First-principles data

MgCdZnO3 [P3m1], +4.5% uniaxial strain along [0001]
functional: revPBE+D3
V/N: 14.0 Å³ per atom

polar orthorhombic HfO$_{2}$ [Pca2$_{1}$], +3% biaxial strain parallel to (001)
functional: CHGNet 0.3.0 (machine-learned potential)
remark: doubtful
V/N: 12.2 Å³ per atom
experimental value: unstrained HfO2 (P21/c): volume = 11.53 Å³/atom (diffraction)